DFT results

tetragonal O2PbTeTi (P4/mmm, No. 123) by GGA-PBEsol -> energy of formation -1.29 eV/atom
Os2P2NCl (Pc) by r²SCAN (remark: doubtful: it includes the strain energy of another functional's geometry) -> energy of formation 0.05 eV/atom
cubic In2O7Os2 (Fd-3m, No. 227) by SCAN (remark: doubtful: it includes the strain energy of another functional's geometry) -> energy of formation -1.33 eV/atom
Hf2NTe (Pmm2) by SevenNet-l3i5 (machine-learned potential) (remark: doubtful: it relaxed to a cell whose proportions differ from the given one's by over 8%) -> energy of formation -0.79 eV/atom
rhombohedral As4B3In2N (R3m, No. 160) by GGA-PBEsol -> energy of formation 0.17 eV/atom
orthorhombic Ca3F8Fe (Cmcm, No. 63) by PBE+U -> energy of formation -3.81 eV/atom
rhombohedral Ba2LaO6Sb (R-3, No. 148) by revTPSS (remark: doubtful: it includes the strain energy of another functional's geometry) -> energy of formation -2.69 eV/atom
rhombohedral Ga3In2P5 (R3m, No. 160) by GGA-PBE -> energy of formation -0.31 eV/atom
In5GaAsBi5 (Pmm2) by r2SCAN+D3(BJ) (remark: doubtful: it includes the strain energy of another functional's geometry) -> energy of formation 0.01 eV/atom
4H-gallium(III) nitride (P63mc, No. 186), P63mc starting geometry by vdW-DF-cx (remark: doubtful: it includes the strain energy of another functional's geometry) -> energy of formation -0.48 eV/atom
tetragonal O6SrTi2Zr (P4/mmm, No. 123) by LDA (remark: doubtful: it includes the strain energy of another functional's geometry) -> energy of formation -3.16 eV/atom
B2 CuTi, P4/mmm starting geometry by GGA-PBE (remark: doubtful: it includes the strain energy of another functional's geometry) -> energy of formation -0.07 eV/atom; vs measured: CuTi (P4/nmm): formation enthalpy -22.2 kJ/mol (powder, calorimetry)
monoclinic NTiW (Cm, No. 8) by vdW-DF-C09 -> energy of formation -1.17 eV/atom
hexagonal Sn3Th5 (P63/mcm, No. 193) by SevenNet-l3i5 (machine-learned potential) -> energy of formation -0.49 eV/atom; vs measured: formation enthalpy -0.6612 eV/atom (298 K, direct synthesis calorimetry)
PbGe7 (Pmm2) by GGA-PBEsol -> energy of formation 0.10 eV/atom
Fe3Pt3Pd2Ni4 (Pmm2) by GGA-PBE -> energy of formation -0.12 eV/atom